Simulation summary

PBE+rVV10L predicts that a 2D form of monoclinic MoReS2Te2 (Cm) (thickness 1 layer) has a theoretical band gap of 0.00 eV. PBEsol gives hexagonal CaMg9FeCo (P-6m2) a formation energy of 0.14 eV/atom. mBJ gives monoclinic SnGe3O8 (C2/m) a hole mass (harmonic mean over directions) of 1.614 m_e. PBEsol predicts that orthorhombic GaS (Pnnm) has a volume of 20.0 Å³/atom. In experiments on GaS (P63/mmc), the volume is 21.57 Å³/atom (diffraction). LDA gives the (010) face of C54 TiSi2 (Fddd) (d_slab = 4.1 Å) a work function of 4.66 eV. In experiments on TiSi2 (Fddd), the work function is 4.1 eV. PBE+D3 predicts that monoclinic Cd2Zn2Se3Te (Cm) (remark: doubtful: it includes the strain energy of another functional's geometry) has a formation energy of -0.56 eV/atom. HSE06@PBE gives the (10-10) surface of 2H-SiC (P63mc) (5.3 Å film, hydrogen-capped) an ionization potential of 5.68 eV. WC predicts that the (0001) surface of dhcp Co (P63/mmc) (9.9 Å film) has a density of states within about 0.2 eV of the Fermi level of 0.946 states/eV per atom, a spin polarisation near the Fermi level of -65.75 % and a largest spin moment on one atom of 1.715 μB. r2SCAN+D3(BJ) predicts that a 2D form of monoclinic InSe (C2/m) (3-layer) has an ionization potential of 5.65 eV. PBE+D3 predicts that rhombohedral InGaZnO4 (R3m) (remark: doubtful: it includes the strain energy of another functional's geometry) has a formation energy of -1.69 eV/atom. PBEsol predicts that the (111) surface of Cu2O (Pn-3m) (9.8 Å film) has an electron affinity of 4.31 eV. In experiments on Cu2O (cuprite, Pn-3m), the electron affinity is 3.3 eV (approximate). PBE predicts that the (100) face of orthorhombic TiNbSi2 (Immm) (d_slab = 5.4 Å) has a density of states within about 0.2 eV of the Fermi level of 0.896 states/eV per atom. PBEsol predicts that the (11-20) face of trigonal Al2NP (P3m1) (d_slab = 15.7 Å) has an electron affinity of 4.48 eV. SevenNet-0 (machine-learned potential) gives monoclinic MgCuZn2O4 (Pm) a bulk modulus of 124 GPa. PBE+D3(BJ) predicts that the (0001) face of A-type Lu2O3 (d_slab = 11.4 Å) has an ionization potential of 6.50 eV. PBEsol gives the (010) face of orthorhombic Ir2Se3 (Pbcn) (d_slab = 12.6 Å) a surface energy of 1.26 J/m2. PET-MAD-S 1.6 (machine-learned potential) gives orthorhombic W2SiGe3 (Amm2) a lowest optical phonon at the zone centre (negative if imaginary) of 137.3 cm⁻¹. HSE06@PBE predicts that a sheet of Sb2SSeTe (R3m) (2 layers) (remark: doubtful) has an ionization potential of 5.16 eV. r2SCAN gives orthorhombic TiMoCo (Ima2) a density of states within about 0.4 eV of the Fermi level of 0.986 states/eV per atom. PBEsol gives trigonal In4Y2ScAlN8 (P3m1) an electron effective mass of 0.16 m_e. WC predicts that the (11-20) face of rhombohedral Si2CGe (R3m) (d_slab = 3.5 Å) has an electron affinity of 4.15 eV. PBEsol predicts that Cl substituting for S in a sheet of WSSe (1 in 12) (remark: doubtful) has a work function of 3.72 eV. WC gives rhombohedral Ca2HfZrS6 (R3) a volume of 23.1 Å³/atom. PET-OMat-S+D3(BJ) (machine-learned potential) predicts that monoclinic Cd2ZnCl6 (C2/m) has a bulk modulus of 21 GPa. PBEsol gives trigonal GaAlPSb (P3m1) a volume of 24.5 Å³/atom. PBEsol gives a neutral vacancy on the iridium sublattice (VIr) in hexagonal IrCu (P-6m2) (36-atom cell, Cu-rich growth conditions) a formation energy of 1.98 eV. HSE06 predicts that trigonal Ge2Sc2S5 (P-3m1) has a theoretical smallest direct gap of 1.360 eV. PBE+D3(BJ) predicts that a 2D form of orthorhombic TiMoSe4 (Pmma) (thickness 1 layer) has a density of states within about 0.2 eV of the Fermi level of 0.548 states/eV per atom. r2SCAN gives Al2PAs (R3m) (remark: doubtful: it includes the strain energy of another functional's geometry) a formation energy of -0.68 eV/atom. PBE gives Nb2AlC MAX phase (P6_3/mmc) a formation energy of -0.58 eV/atom. PBEsol gives monoclinic ScInN2 (C2/m) a hole mass (harmonic mean over directions) of 0.728 m_e, a shear modulus (Hill average) of 113.2 GPa and a Young's modulus (Hill average) of 284.6 GPa. r2SCAN+D4 gives the (110) face of rock-salt RbBr (d_slab = 7.4 Å) (remark: doubtful: it includes the strain energy of another functional's geometry) a surface energy of 0.26 J/m2.